Q: What does DFT (PBEsol) give for Rb2AgPS4 [P-1]?
A: The calculated lowest direct bandgap is 2.247 eV.
Measurements on Rb2AgPS4 (P-1) find a band gap of 2.6 eV (298 K, diffuse reflectance).

Task: estimate the DFT (PBEsol) result for a 2D sheet of MgTeMoO6.
Answer: ionization energy 7.9 eV